Computed values

formula; symmetry; case; functional; remark; ionization potential [eV]; experiment
zinc-blende SiGe; F-43m; (110) surface, 13.7 Å film, hydrogen-capped; HSE06@PBE; -; 4.76; -
alpha-Ge(111) surface; -; hydrogen-terminated film, 16.6 Å thick; GGA-PBEsol; -; 4.39; -
InAl2Se2S; -; 2D slab; GGA-PBE; doubtful; 5.92; -
Li2HfN2(10-11) surface; P-3m1, #164; 5.0 Å thick layer; GGA-PBE; -; 2.70; -
ordered In0.5Ga0.5Se; -; 2D slab; GGA-PBEsol; doubtful; 6.07; -
HfSiC2(11-20) surface; R3m, #160; 9.9 Å thick layer; GGA-PBE; -; 3.72; -
BiSbSeTe2; C2/m, #12; 2D slab, 1L; r2SCAN+D4; -; 5.30; -
FeSi; -; (001)-oriented film, thickness of about 9 Å, with substitution of the outermost Fe by Pd; r2SCAN+rVV10; doubtful; 4.66; -
CuTe2Cl; -; sheet; GGA-PBE; -; 5.12; -
cotunnite-type CaH2; Pnma; (010) surface, 8.8 Å film; LDA; -; 4.65; -
ZnTe; F-43m; (110) surface, 13.1 Å film; WC; -; 5.21; ionisation energy 5.76 eV ((110) face)
GaS; R-3m; sheet, 2 layers; HSE06@PBE; -; 6.41; GaS (P63/mmc): ionisation energy 6.5 eV
ordered Sn0.25Ge0.75(11-20) surface; R3m, #160; hydrogen-terminated film, 4.2 Å thick; GGA-PBEsol; -; 4.90; -
antifluorite Li2Se(111) surface; Fm-3m, #225; 6.9 Å thick layer; PBEsol+D3(BJ); -; 4.44; -
ordered Mg0.5Hg0.5Se(11-20) surface; R3m, #160; 6.4 Å thick layer; HSE06@PBE; -; 6.18; -
CuInO2(11-20) surface; P3m1, #156; 3.5 Å thick layer; PBE+D3(BJ); -; 4.88; -